PBEsol predicts that Fe3GaB [Pm-3m, no. 221] (spin-unpolarized) has an energy difference E − E(FM start) of 162.5 meV per Fe atom.

LDA predicts that Pb2SSe [Amm2] has a me* of 0.12 m0.

r2SCAN gives SrSbP [P4/nmm, no. 129] (+0.8% biaxial strain parallel to (001)) an E_strain of 1.342 meV/atom and a direction-averaged in-plane stress σip (positive for tension) of 0.956 GPa.

optB88-vdW predicts that W2Mo5 [C2/m] (-1.5% uniaxial strain along [001], other dimensions held) has a near-Fermi-level density of states (DOS, window half-width ≈ 0.2 eV) of 0.575 states/eV per atom.

PET-OMat-S+D3(BJ) (machine-learned potential) gives Cd2AsBr [P3m1, no. 156] a wavenumber of the lowest-lying optical phonon at the Brillouin zone centre (negative if imaginary) of 28.37 cm⁻¹.

GW (G0W0 from PBE) gives FeMg3S8 [R-3, no. 148] (-4.5% biaxial strain parallel to (11-20)) a theoretical minimum direct band gap of 1.265 eV.

RPBE gives B3SbP4 [P-4m2, no. 115] (remark: doubtful: it includes the strain energy of another functional's geometry) an E_f of -0.08 eV per atom.

SevenNet-l3i5 (machine-learned potential) gives ordered Ge0.25Si0.75 [Fmm2, no. 42] a wavenumber of the lowest-lying optical phonon at the Brillouin zone centre (negative if imaginary) of 152.4 cm⁻¹.

PBEsol predicts that RbKS3 [Cmc2_1, no. 36] (remark: without LO-TO splitting) has a top zone-centre optical mode of 456 cm⁻¹.

PBE gives CoNiCu2 [P3m1, no. 156] (-2.4% biaxial strain in (0001), no Poisson relaxation) a magnetic moment of 0.44 μB/atom.

GFN1-xTB (tight binding) predicts that SnZr2MoS8 [P3m1, no. 156] (remark: doubtful: it relaxed to a cell whose proportions differ from the given one's by over 8%) has a near-Fermi-level density of states (DOS, window half-width ≈ 0.4 eV) of 0.392 states/eV per atom.

PBE gives HoMn2CSb [Cmcm, no. 63] an E_f of -0.26 eV per atom.

PBEsol predicts that a sheet of In2Ga2SeSTe2 (remark: doubtful) has a valence band maximum below the vacuum level of 5.38 eV.

PBE gives ScInYN3 [P-3m1, no. 164] (+0.75% biaxial strain parallel to (0001)) an orientationally averaged effective hole mass (harmonic average) of 0.557 m0, an E_strain of 1.647 meV/atom and a direction-averaged in-plane stress σip (positive for tension) of 2.820 GPa.

LDA gives HfZrTiSe6 [R3] (remark: doubtful: it includes the strain energy of another functional's geometry) an E_f of -1.26 eV per atom.

LDA predicts that boron nitride [P-6m2, no. 187] (pressure: 2 GPa) has a cell volume per atom of 8.3 Å3/atom. Measurements on BN (F-43m) at ambient pressure find a volume of 5.91 Å³/atom (diffraction).